First-principles data

formula, symmetry, system, observed, method, remark, result
MnSn2, I4/mcm, -0.75% (100) biaxial strain, "unstrained MnSn2 (CuAl2 type, I4/mcm): a = 6.66, c = 5.44 Å (X-ray diffraction)", PBEsol, -, lattice constant c 5.280 Å; density 8.750 g/cm³; mean distance to the nearest neighbour 2.716 Å; shortest distance from Sn to its first shell of neighbours 2.755 Å; longest distance from Sn to its first shell of neighbours 3.444 Å; strain normal to the (100) plane 0.353 %
gray antimony (Sb), -, -, Debye temperature 211 K (low-temperature value), PET-MAD-S 1.6 (machine-learned potential), -, elastic Debye temperature 192.1 K
GaIInSb, P3m1, -, -, rev-vdW-DF2, -, volume 37 Å³ per atom
AlN2Sc, P4/mmm, +3% (100) biaxial strain, -, r2SCAN, -, mean electron effective mass 0.29 electron masses
TiVGe2Si2, C2, +3.6% shear strain between [010] and [100], -, PBEsol, -, density of states within about 0.2 eV of the Fermi level 0.356 states/eV per atom; energy relative to the unstrained cell 6.406 meV/atom; shear stress 4.091 GPa
MoN2W, P-3m1, +1.8% shear deformation between [0001] and [11-20], -, PBEsol, -, density of states within about 0.2 eV of the Fermi level 0.432 states/eV per atom; mean Fermi velocity 7.443 10⁵ m/s; energy relative to the unstrained cell 2.994 meV/atom; shear stress 5.405 GPa
GaN4ScY2, R3m, -, -, PBEsol, -, elastic constant C33 361.0 GPa; elastic constant C44 85.46 GPa; Poisson's ratio (Hill average) 0.311; longitudinal speed of sound in a polycrystal 7.056 km/s; transverse speed of sound in a polycrystal 3.694 km/s; elastic Debye temperature 533.5 K
chalcopyrite CuGaSe2, I-42d, +1% (001) biaxial strain, "unstrained CuGaSe2 (chalcopyrite, I-42d): highest zone-centre phonon 273 cm⁻¹ (single crystal, E mode, Raman)", MACE-MPA-0+D3(BJ) (machine-learned potential), without LO-TO splitting, highest zone-center phonon frequency 237 cm⁻¹
CrTe2, -, "two-dimensional structure, uniaxial strain εyy = +2%, y in-plane and ⊥ shortest lattice vector", -, PBEsol, doubtful, energy relative to the unstrained cell 1.373 meV/atom
Mg4NbO8Sc, I-4, -, -, SevenNet-l3i5 (machine-learned potential), -, elastic constant C44 39.90 GPa; Poisson's ratio (Hill average) 0.344; longitudinal speed of sound in a polycrystal 6.282 km/s; transverse speed of sound in a polycrystal 3.060 km/s; elastic Debye temperature 425.8 K
B2 AlSc, Pm-3m, +1.2% (001) biaxial strain, -, PBE, -, volume 19 Å³ per atom
AsBrHgZn, P3m1, -, -, PBE, -, volume 29 Å³ per atom
AlCu2InO4, P-3m1, -, -, SevenNet-l3i5 (machine-learned potential), -, shear modulus (Hill average) 47.84 GPa; Young's modulus (Hill average) 129.5 GPa; elastic constant C11 188.2 GPa; elastic constant C12 93.66 GPa; elastic constant C13 102.5 GPa; elastic constant C33 448.3 GPa
InS, -, two-dimensional structure, -, LDA, without LO-TO splitting, highest zone-center phonon frequency 297 cm⁻¹
Al6TaTi, Cmmm, -1% (001) biaxial strain, -, PBEsol, -, lattice constant a 5.347 Å; lattice constant b 8.464 Å; lattice constant c 5.417 Å; density 5.293 g/cm³; mean distance to the nearest neighbour 2.674 Å; shortest distance from Ti to its first shell of neighbours 2.674 Å
BaSrZrTiO6, P42/m, -, -, rigid-ion Morse (force field), doubtful, volume 13 Å³ per atom
KO4SrV, Pnma, +3% (100) biaxial strain, unstrained KO4SrV (Pnma): volume 15.30 Å³/atom (diffraction), PBE, -, volume 17 Å³ per atom
cubic CsMnF3, Pm-3m, -, -, r2SCAN, not the ground state, bulk modulus 71 GPa
B2Ir3Mn2Pt3, P4mm, -, -, r2SCAN, -, net magnetic moment 1.0 μB per atom
C3Ge4Sn, P3m1, +1.5% biaxial (0001) strain at constant perpendicular cell length, -, LDA, -, "density of states within about 0.2 eV of the Fermi level 0.148 states/eV per atom; energy relative to the unstrained cell 6.048 meV/atom; mean in-plane stress, positive in tension 4.301 GPa"
GeTe, F-43m, -, -, AM05, -, density of states within about 0.2 eV of the Fermi level 0.169 states/eV per atom; mean Fermi velocity 3.222 10⁵ m/s
NiAs-type BiRh, -, -, -, PBEsol, -, density of states within about 0.2 eV of the Fermi level 0.672 states/eV per atom; mean Fermi velocity 6.208 10⁵ m/s
SiCO4, P21, "+2.4% biaxial strain in the (010) plane, other dimensions held", -, LDA, -, "energy relative to the unstrained cell 6.889 meV/atom; mean in-plane stress, positive in tension 4.419 GPa"
CuF4Sb, Cmmm, -, -, PW91, -, lowest optical phonon at the zone centre (negative if imaginary) -63.81 cm⁻¹
C2HfSi, P6_3mc, under an applied pressure of 5 GPa, -, PBEsol, without LO-TO splitting, highest zone-center phonon frequency 863 cm⁻¹
HLiO, P4/nmm, -2.4% uniaxial strain parallel to [110], -, GW (G₀W₀@PBE), -, theoretical smallest direct gap 7.475 eV
Ba2O6SbTa, P4/mmm, -, -, r2SCAN, -, volume 15 Å³ per atom
GeLa2MgO6, P4/mmm, -, -, PBEsol, -, lattice constant a 3.865 Å; lattice constant c 7.662 Å; density 6.828 g/cm³; mean distance to the nearest neighbour 2.031 Å
AsAuNa, P6_3/mmc, -, -, WC, -, lowest optical phonon at the zone centre (negative if imaginary) 33.66 cm⁻¹
KLiO6Ta2, C2, -, -, LDA, -, hole mass (harmonic mean over directions) 1.553 m_e
AgInS2, R-3m, -, volume 19.76 Å³/atom (diffraction), PET-OMat-S (machine-learned potential), -, volume 20 Å³ per atom
Ge7Sn, P3m1, -, -, PBEsol, -, volume 24 Å³ per atom